compound, symmetry, system, method, result, measured
lanthanum gallium antimonide (La8GaSb5), I-4, -, r²SCAN+rVV10, ΔEf -1.21 eV per atom, -
SiN2, Pa-3, -, r²SCAN+rVV10, B0 355 GPa, bulk modulus = 354 GPa
Zr-Hg-Pb compound Zr5HgPb3, P6_3/mcm, (10-10) slab, DFT (r2SCAN), workfunction 4.19 eV, -
ZnMn3O7·3H2O, R-3, transition: Curie, HSE06 fit to orders, Curie–Weiss temperature ΘCW from a spin-model fit to HSE06 energies of magnetic orders 24 K, -
manganese oxide (Mn5O8), C2/m, -, PBEsol+DMFT at 600 K, "proportion of states on the magnetic ions at the poorer edge of the DMFT band gap, defined as 0 if the gap is absent or set by a broad band 55 %", -
yttrium titanium tungsten oxide (Y2TiWO8), C2, "gap: HSE06, wavelength: 589, thickness: 500", "r²SCAN with independent particles and HSE06's gap, at 589 nm", refractive index at 589 nm (for photon energies below the direct gap) 2.17; double refraction at 589 nm (if that is longer than the direct-gap wavelength) 0.126, -
(31-1)-oriented rubidium lithium molybdate surface, Cc, -, DFT (r2SCAN), surface energy per unit area 0.36 J/m2, -
Ca3BN3, P4/mmm, -, r²SCAN+rVV10, net magnetization 0.00 μB/atom, -
D019 Fe3Ge, P63/mmc, (21-30) surface, DFT (r2SCAN), workfunction 4.35 eV, -
paraelectric LN, R-3c, -, DFT (r2SCAN), ΔEf -2.76 eV per atom, "LiNbO3 (hexagonal, R3c): formation enthalpy = -1365.2 kJ/mol (298 K)"
cadmium scandium oxide (CdSc2O4), Fd-3m, -, "diffusion Monte Carlo on cohesion (with LDA's fixed nodes, against r²SCAN)", ΔE_coh (DMC − DFT) -0.09 eV per atom, -
iron monohydride, Fm-3m, -, DFT (r2SCAN), max. atomic moment 2.48 μ_B; saturation magnetization 2.18 T; absolute spin polarisation at the Fermi level 59 %; energy of the lowest non-ferromagnetic order relative to the ferromagnetic state 74 meV per magnetic atom, "FeH (P63/mmc): ordered moment = 2.2 μB (powder, for Fe); FeH (ε' (double hcp), P63/mmc): saturation moment per atom = 1.1 μB (0 K, approximate, x about 1)"
KNbS2, P63/mmc, -, r²SCAN+rVV10, B0 81 GPa, -
zirconium molybdenum oxide (ZrMoO4), Cmmm, -, DFT (r2SCAN), ΔEf -2.79 eV per atom, -
bromapatite (Ca5(PO4)3Br), -, -, DFT (r2SCAN), atomic volume 13.3 A^3/atom, -
(011)-oriented fluorophenol surface, P2_1, -, r²SCAN+rVV10, surface energy per unit area 0.15 J/m2, -